Computed values

WC predicts that RhPt (I41/amd) has a cell volume per atom of 14.4 Å3/atom. DFT (LDA) gives rhombohedral La<sub>2</sub>AlInO<sub>6</sub> (#148) a cell volume per atom of 12.0 Å3/atom. SevenNet-0 (machine-learned potential) predicts that rhombohedral PdPt<sub>2</sub>Bi<sub>2</sub> (#166) (under biaxial strain of -2% in the (0001) plane) has a cell volume per atom of 21.8 Å3/atom. HSEsol+SOC predicts that tetragonal PdSi (#129) has a cell volume per atom of 13.8 Å3/atom. In experiments on PdSi (Pnma), the volume is 14.51 Å³/atom (diffraction).